Simulation summary

formula	symmetry	theory	mean atomic volume [Å³ per atom]	experiment
ZrTiAs	I4/mmm	DFT-r2SCAN	17.7	-
ordered Zn₀.₅Cd₂.₅BPO₇	P1	DFT-r2SCAN	12.9	-
Zr₃TaSe₈	R3̄m	r²SCAN+rVV10	25.2	-
MgMoN₂	P6₃/mmc	r²SCAN+D3(BJ)	9.5	volume = 9.68 Å³/atom (298 K, diffraction)
Zn₄SnPbTe₈	Amm2	DFT-PBEsol	30.8	-
W₂PdPt₅	C222	DFT-PBEsol	14.9	-
RuPdGa₂	Fm3̄m	DFT-PBEsol	13.7	-
Fe₂Co₃Pt₃Ni₄	P1̄	DFT-r2SCAN	12.2	-
V3GaN	Cmcm	DFT-PBEsol	11.6	-
Ni₃GeSi	P6̄m2	DFT-r2SCAN	12.2	-
CoNiB2	C2/m	DFT-HSE06	7.7	-
HfTiAg2	P4mm	DFT-r2SCAN	18.1	-